Ag10InSn in C2/m, +1.5% biaxial strain in the (001) plane by DFT-LDA (remark: doubtful) -> density of states within about 0.4 eV of the Fermi energy 0.267 states/eV per atom
CdLaYAl in F-43m by AM05 -> density of states within about 0.2 eV of the Fermi energy 0.853 states/eV per atom, Fermi-surface average of vF 2.791 10⁵ m/s
TiVGe in I4/mmm, No. 139 by DFT (PBEsol) -> ΔEf -0.63 eV/atom
Al2Te2BrI in P1, No. 1 by AFQMC -> E_coh per atom 3.233 eV/atom
MgCd5Te6 in Pm, No. 6 by DFT (PBEsol) -> ΔEf -0.45 eV/atom
Ti2GeO in R3m by DFT (r2SCAN) (remark: without LO-TO splitting) -> highest optical phonon frequency at Γ 477 cm⁻¹
Fr6H2BrCl3 in Cm, No. 8, +1.5% biaxial strain in the (100) plane by DFT-LDA -> computed Eg 2.28 eV
RbK2ScCl6 in R-3, No. 148, +1% uniaxial strain along [11-20] by DD-PBE0 -> computed min. direct gap 8.233 eV
TlInPbBr2I2 in Cm, No. 8 by DFT (r2SCAN) -> ΔEf -0.93 eV/atom
rocksalt AlN, -0.5% biaxial strain in the (111) plane by DFT (r2SCAN) -> unit-cell parameter a 4.021 Å, mass density 4.186 g/cm^3, average nearest-neighbor distance 2.011 Å, shortest Al nearest-neighbour distance 2.011 Å, maximum distance from Al to its first-shell neighbors 2.011 Å, strain perpendicular to the (111) plane 0.073 %; vs expt.: unstrained AlN (rocksalt, Fm-3m): a = 4.04 Å; unstrained AlN (wurtzite, P63mc): density 3230 kg/m³, or 3.23 g/cm³ (300 K)
Sc4SiSe3 in I4/mmm, -1% uniaxial strain along [100] by PET-OMAD-S (machine-learned potential) (remark: without LO-TO splitting) -> highest optical phonon frequency at Γ 366 cm⁻¹
TiW5Sb2 in P-4m2 by DFT (PBEsol) -> wavenumber of the lowest-lying optical phonon at the Brillouin zone centre (negative if imaginary) 88.93 cm⁻¹, ρph(300 K) in the ab plane 22.49 μΩ-cm, c-axis electron-phonon resistivity at 300 K 26.76 μΩ-cm, electron-phonon mass enhancement parameter λ 0.543, electron mean free path (EMFP) at 300 K 4.740 nm
TiPTe in Immm, No. 71 by DFT (PBEsol) -> wavenumber of the lowest-lying optical phonon at the Brillouin zone centre (negative if imaginary) 123.1 cm⁻¹
alpha-GeTe in R3m, No. 160, +1% uniaxial strain along [1-100], other dimensions held by DFT (PBEsol) (remark: without LO-TO splitting) -> highest optical phonon frequency at Γ 120 cm⁻¹; vs expt.: unstrained GeTe (rhombohedral ferroelectric, R3m): highest zone-centre phonon 127 cm⁻¹ (Raman scattering)
Cr2AlGaS6 in Cm, No. 8 by optPBE-vdW -> ΔEf -0.94 eV/atom
antifluorite Li2Te by PBEsol+D3(BJ) -> computed Eg 2.26 eV